| formula | symmetry | case | method | remark | result | experimental value |
|---|---|---|---|---|---|---|
| RbAg₃Se₂ | P-3m1, #164 | - | SG4 | - | atomic volume 30 Å3/atom | RbAg3Se2 (C2/m): volume 24.75 Å³/atom (diffraction) |
| MgScCu₂(110) | Fm-3m, #225 | t_film = 6.7 Å | PBEsol | - | surface energy σ 1.4 J/m2 | - |
| Ir₅ZnAl₄(101) | P4/mmm, #123 | t_film = 11.7 Å | PBEsol | - | surface energy σ 3.0 J/m2 | - |
| TiCrAlC | P-6m2 | - | r2SCAN | - | computed energy band gap 0.0 eV | - |
| Sc₄Ir₂Pt | R-3m, #166 | neutral missing Sc atom (v_Sc) (13-fold site), cell size N_atoms = 28 | PBEsol | - | average DOS within approximately ±0.4 eV of the Fermi level 0.522 states/eV per atom | - |
| V2MoRu3 | P4/mmm | neutral Ru vacancy (14-fold site), 24-atom cell, from the pure elements | HSE06 | doubtful: it includes the strain energy of another functional's geometry | formation enthalpy 2.0 eV | - |
| BaNiF₄ (barium nickel fluoride) | Cmc2₁, #36 | (010)-oriented surface, t_film = 14.4 Å | HSE06 | - | max. atomic spin moment m_s 1.799 μB | - |
| La₂AuZnSi₂ | P-6m2, #187 | neutral missing Si atom (v_Si) (next to 3 Zn), cell size N_atoms = 24 | TM | - | average DOS within approximately ±0.4 eV of the Fermi level 0.758 states/eV per atom | - |
| Nb₅AlSn₂ | C2/c, #15 | Hf incorporated on the Nb sublattice (Hf_Nb) (15-fold site), 1 out of 20 | PBEsol | - | substitution energy -0.3 eV | - |
| UPdCu₄ | F-43m, #216 | - | r2SCAN+D3(BJ) | - | computed widest band gap in the vicinity of the Fermi level 0.221 eV; computed energy separation between the highest filled and lowest empty states 0.221 eV | - |
| Yb4Ni8Sn3Pb | P4/mmm | - | PET-OMat-S (machine-learned potential) | - | atomic volume 17 Å3/atom | - |
| orthorhombic iron disilicide | - | Co incorporated on the Si sublattice (Co_Si) (site 1 of 2), 1 out of 16 | r2SCAN | - | total magnetization of the cell 5 μB; max. atomic spin moment m_s 1.804 μB | - |
| LaAu3As2 | P-1 | - | PBEsol | - | length of lattice vector a 4.408 Å; b-axis length 7.782 Å; unit-cell edge length c 8.347 Å; calculated density 11.69 g/cm3; ⟨d_NN⟩ 2.619 Å; minimum nearest-neighbour distance 2.508 Å | - |
| CuAu3Ag6 | C2 | - | MACE-MPA-0 (machine-learned potential) | - | polycrystalline shear wave velocity 1.443 km s⁻¹; Debye temperature Θ_D from the average sound velocity 186.9 K | - |
| NiC₂N₂S₂ | C2/m, #12 | - | BEEF-vdW | - | max. atomic spin moment m_s 1.350 μB | ordered moment 1.75 μB (for Ni, 1.5 K, neutron powder diffraction) |
| ZrV₂Te₆ | C2/m, #12 | atomically thin sheet, thickness of 2 layers | MS0 | - | electron work function 5.1 eV | - |
| FeSbS | P21/c | - | HSE06 | - | computed energy band gap 1.4 eV | - |
| TaSn₄S₆Se₄ | P3m1, #156 | Sb incorporated on the Sn sublattice (Sb_Sn) (site 2 of 4), 1 out of 12 | rVV10 | - | substitution energy 0.9 eV | - |
| RhTaO₄(001) | P2/c, #13 | t_film = 5.1 Å | HSE06 | - | computed energy band gap 1.9 eV | - |
| La₂Fe₂Al₂C(010) | C2/m, #12 | t_film = 10.5 Å | BEEF-vdW | - | electron work function 3.7 eV | - |
| Sc₂Fe₂CSn₂(010) | C2/m, #12 | t_film = 6.7 Å | HSE06 | doubtful: it includes the strain energy of another functional's geometry | surface energy σ 1.6 J/m2 | - |
| SiO₂ (silica) | Cmc2₁, #36 | H incorporated on the O sublattice (H_O) (site 2 of 5), 1 out of 16 | r2SCAN+D3(BJ)-ATM | - | total magnetization of the cell 1 μB; max. atomic spin moment m_s 0.099 μB | - |
| SrPd₄Si₂(001) | P4₂/mnm, #136 | t_film = 7.5 Å | PET-OMAD-S (machine-learned potential) | - | surface energy σ 1.5 J/m2 | - |
| MgPb₃SnS₅ | R3m, #160 | - | PET-MAD-S 1.6 (machine-learned potential) | - | enthalpy of formation -0.8 eV/atom | - |
| fcc copper | - | Ge on a lattice site (Ge_Cu), 1 out of 27 | PBEsol | doubtful | substitution energy -0.1 eV | - |
| In₃TeSeS₂ | P-1, #2 | - | r2SCAN | - | mean Te–neighbor distance (4 nearest neighbors) 2.929 Å | - |
| Ta₅W₄Pt(101) | P4/mmm, #123 | t_film = 12.7 Å | HSE06 | - | electron work function 3.9 eV | - |
| BaLaPd₂Ga₂ | P-3m1, #164 | Co incorporated on the Pd sublattice (Co_Pd), 1 out of 8 | HSEsol | - | average DOS within approximately ±0.4 eV of the Fermi level 0.636 states/eV per atom | - |
| ilmenite-type magnesium metagermanate | R-3, #148 | - | HSE06 | - | atomic volume 10 Å3/atom | volume 9.67 Å³/atom (diffraction) |
| Sc3Cu6Ga5 | C2/m | neutral Ga vacancy (5-fold site), 28-atom cell | PBEsol | - | average DOS within approximately ±0.4 eV of the Fermi level 0.517 states/eV per atom | - |
| Sn₃Si₈C₃ | Cm, #8 | - | v2-sregTM | - | average DOS within approximately ±0.4 eV of the Fermi level 0.183 states/eV per atom | - |
| Sr₂In₃Bi₂(110) | C2/m, #12 | t_film = 9.5 Å | LDA | - | surface energy σ 0.5 J/m2 | - |